First-principles data

compound; space group; case; method; remark; result; lab value
tetragonal Zn3P2S8; #118; -; PBE; -; calculated band gap 2.39 eV; band gap 3.12 eV (optical)
cubic Ca3Al2Si3O12; #230; -; vdW-DF-cx; -; volume 10.4 Å³ per atom; volume 9.77 Å³/atom (100 K, diffraction)
tetragonal BaMn2Sb2; #139; -; LAK; -; "lattice constant a 4.497 Å; lattice constant c 14.800 Å"; a = 4.397, c = 14.33 Å (tetragonal ThCr2Si2-type, single crystal, 300 K, single-crystal XRD)
beta-NaFeO2; -; -; PET-OMATPES (a learned potential that was trained on r2SCAN), at its own relaxed structure and not DFT's; -; volume 13.6 Å³ per atom; volume 13.60 Å³/atom (diffraction)
wurtzite CdSe; -; -; vdW-DF2; -; "lattice constant a 4.495 Å; lattice constant c 7.371 Å"; a = 4.299, c = 7.01 Å (wurtzite, 298 K)
dwornikite (NiSO4·H2O); -; -; HSE06; in its own antiferromagnetic order; net moment 0.00 μB per atom; -
pyrite-type PtSb2; #205; -; HSE06; -; calculated least direct gap 0.34 eV; smallest direct gap 0.4 eV
orthorhombic Cs2ZnSn3Se8; #19; -; revPBE; it relaxed far from the starting structure; energy of formation -0.68 eV per atom; -
orthorhombic Ag2GeS3; #36; structure relaxed at the r²SCAN level; LAK; -; calculated band gap 1.28 eV; band gap 1.98 eV (optical absorption edge)
delta′-LiAl3; -; -; LAK; -; energy of formation -0.08 eV per atom; -
zinc-blende GaP; F-43m; -; PBEsol; without LO-TO splitting; top optical phonon 357 cm⁻¹; highest zone-centre phonon 365 cm⁻¹ (zincblende, quoted experimental phonon frequency)
CuSe3Br; Pmna; -; SCAN; -; "isotropic shear modulus 10.9 GPa; isotropic Young's modulus 28.2 GPa; isotropic Poisson's ratio 0.288; elastic constant C11 79.3 GPa; elastic constant C12 11.8 GPa; elastic constant C13 20.6 GPa"; -